Calculated properties

At the r2SCAN level, the P_As defect in Cu5SnAs (copper tin arsenide) (P4/mmm) (1 out of 4) shows a density of states within about 0.4 eV of the Fermi energy of 0.258 states/eV per atom. At the HSE03 level, L21 NbCo2Al shows a density of states within about 0.4 eV of the Fermi energy of 0.243 states/eV per atom and a largest local spin magnetic moment μ_spin of 1.379 Bohr magnetons. When it is measured, the ordered moment is 0.67 μB (for Co). At the PBEsol level, the Ta-Nb-Ir compound Ta2Nb2Ir (Fmmm) (remark: doubtful: it relaxed to a cell whose proportions differ from the given one's by over 8%) shows a density of states within about 0.4 eV of the Fermi energy of 0.661 states/eV per atom. According to HSE06, the neutral La_Ca defect in Ca2La4As3N2 (I4/mmm) (33-atom simulation cell) has a density of states within about 0.4 eV of the Fermi energy of 0.212 states/eV per atom. At the PBEsol level, the Ca-Au-Al compound CaAu2Al (Cmcm) shows a density of states within about 0.4 eV of the Fermi energy of 0.378 states/eV per atom. According to r2SCAN, the neutral V_Te defect (site 3 of 4) in AuSn3Te4 (gold tin telluride) (R3m) (32-atom simulation cell) has a density of states within about 0.4 eV of the Fermi energy of 0.285 states/eV per atom. At the LDA level, LaCeInGe2 (lanthanum cerium indium germanide) (Cmmm) shows a density of states within about 0.4 eV of the Fermi energy of 2.307 states/eV per atom, an electron spin polarization in an energy window around EF of 31.33 % and a largest local spin magnetic moment μ_spin of 0.470 Bohr magnetons. At the PBEsol level, the Sc-Pd-Cu compound Sc8PdCu2 (C2/m) shows a density of states within about 0.4 eV of the Fermi energy of 0.982 states/eV per atom, a shear modulus (VRH average) of 32.28 GPa, a Hill-averaged Young's modulus of 84.98 GPa, a Hill-averaged Poisson ratio of 0.316, a speed of sound (longitudinal, polycrystalline) of 5.168 km/s and a speed of sound (shear waves, polycrystal) of 2.678 km/s. According to HISS, the Sc-Mn-Al compound ScMn4Al8 (I4/mmm) has a density of states within about 0.4 eV of the Fermi energy of 0.274 states/eV per atom. According to r2SCAN+rVV10, Pd substituting for Ru (site 3 of 4) in Ti2NbRu3 (P4/mmm) (4.17% Pd) (remark: doubtful: the cells may differ in a second way, such as a distortion that only some of them made, so their differences needn't come from the stated change) has a density of states within about 0.4 eV of the Fermi energy of 0.598 states/eV per atom. According to PBEsol, the Ag_Pd defect in Pt-Pd-Ni compound PtPdNi3 (C2/m) (1 out of 6) has a density of states within about 0.4 eV of the Fermi energy of 1.453 states/eV per atom, an electron spin polarization in an energy window around EF of -53.61 %, a total spin magnetic moment of the cell of 15.88 Bohr magnetons and a largest local spin magnetic moment μ_spin of 0.784 Bohr magnetons. At the r2SCAN level, the neutral V_Pd defect (next to 6 Ag, 2 Mg and 4 Pd) in Mg-Pd-Ag compound MgPd6Ag5 (C2/m) (36-atom simulation cell) shows a density of states within about 0.4 eV of the Fermi energy of 0.398 states/eV per atom. At the r2SCAN level, the neutral V_Ge defect (site 1 of 3) in La2Ir3RhGe4 (lanthanum iridium rhodium germanide) (P-4m2) (30-atom simulation cell) shows a density of states within about 0.4 eV of the Fermi energy of 0.553 states/eV per atom. According to r2SCAN+SOC, the Al_Sn defect (next to 11 Ag and 1 Sn) in Ag-Sn compound Ag8Sn3 (C2/m) (1 out of 9) has a density of states within about 0.4 eV of the Fermi energy of 0.288 states/eV per atom. At the HSE06 level, the Zn_In defect in Sc-Zr-In compound ScZrIn (P6_3/mmc) (1 out of 12) (remark: doubtful: the cells may differ in a second way, such as a distortion that only some of them made, so their differences needn't come from the stated change) shows a density of states within about 0.4 eV of the Fermi energy of 0.782 states/eV per atom. According to PBEsol, the Mo_W defect (next to 8 W) in V-W compound V3W5 (Im-3m) (1 out of 20) has a density of states within about 0.4 eV of the Fermi energy of 0.620 states/eV per atom. According to r2SCAN+SOC, the Sr_Ca defect in Ca-Pt-Ni compound Ca2PtNi3 (R-3m) (1 out of 8) has a density of states within about 0.4 eV of the Fermi energy of 0.736 states/eV per atom. At the PBEsol level, the Mn_Ir defect in L12 VIr3 (1 out of 24) shows a density of states within about 0.4 eV of the Fermi energy of 0.665 states/eV per atom, an electron spin polarization in an energy window around EF of -5.82 %, a total spin magnetic moment of the cell of 1.483 Bohr magnetons and a largest local spin magnetic moment μ_spin of 1.788 Bohr magnetons. At the SOGGA level, Li substituting for Cu (next to 10 Cu and 2 Ni) in NiCu8 (I4/mmm) (1 in 24) shows a density of states within about 0.4 eV of the Fermi energy of 0.373 states/eV per atom. According to WC, the neutral C_Mo defect in Ta2MoSi2C5 (P3m1) (40-atom simulation cell) has a density of states within about 0.4 eV of the Fermi energy of 0.375 states/eV per atom. At the HSE06 level, the Mo_Si defect in Co3Si (cobalt silicide) (P6_3/mmc) (1 out of 6) (remark: doubtful: a missing or small moment may come from starting with too little spin, or none) shows a density of states within about 0.4 eV of the Fermi energy of 0.524 states/eV per atom. According to PBEsol, Ga substituting for Zn in Mn3ZnC (Pm-3m) (1 in 7) has a density of states within about 0.4 eV of the Fermi energy of 0.926 states/eV per atom, an electron spin polarization in an energy window around EF of -22.88 %, a total spin magnetic moment of the cell of 35.81 Bohr magnetons and a largest local spin magnetic moment μ_spin of 1.736 Bohr magnetons. At the BEEF-vdW level, the Sn_Zr defect in Hf3ZrO (hafnium zirconium oxide) (R-3m) (1 out of 7) shows a density of states within about 0.4 eV of the Fermi energy of 0.779 states/eV per atom. At the PBEsol level, a neutral Pt vacancy (site 1 of 5) in La2Pt8P (Cm) (33-atom cell) shows a density of states within about 0.4 eV of the Fermi energy of 0.462 states/eV per atom. At the r2SCAN+SOC level, Co6Hf2ZrSi6 (cobalt hafnium zirconium silicide) (C2/m) shows a density of states within about 0.4 eV of the Fermi energy of 0.483 states/eV per atom. According to HISS, the neutral Ca_Rh defect in Ca2RhN2 (calcium rhodium nitride) (I4/mmm) (25-atom simulation cell) (remark: doubtful: the cells may be in different spin or electronic states, so their differences needn't come from the stated change) has a density of states within about 0.4 eV of the Fermi energy of 0.314 states/eV per atom. At the HISS level, La4Cu3S4O4 (Fmm2) shows a density of states within about 0.4 eV of the Fermi energy of 0.322 states/eV per atom. At the r2SCAN+rVV10 level, the neutral V_Pb defect in Mg4PbP2As2 (P4/mmm) (36-atom simulation cell) shows a density of states within about 0.4 eV of the Fermi energy of 0.512 states/eV per atom. At the LDA level, V substituting for Mn in MnAl12 (Im-3) (1 in 4) shows a density of states within about 0.4 eV of the Fermi energy of 0.350 states/eV per atom. At the HSE06 level, the Au_Zn defect in Sc3ZnAl3Si2 (scandium zinc aluminum silicide) (P-62m) (25% Au doping) shows a density of states within about 0.4 eV of the Fermi energy of 0.373 states/eV per atom. According to PBEsol, the neutral O_i defect in Nb-Pt compound NbPt (P4/mmm) (32-atom simulation cell) has a density of states within about 0.4 eV of the Fermi energy of 0.622 states/eV per atom. At the MGGAC level, the neutral V_Nb defect in Nb-Ir compound NbIr7 (Fm-3m) (32-atom simulation cell) shows a density of states within about 0.4 eV of the Fermi energy of 0.739 states/eV per atom.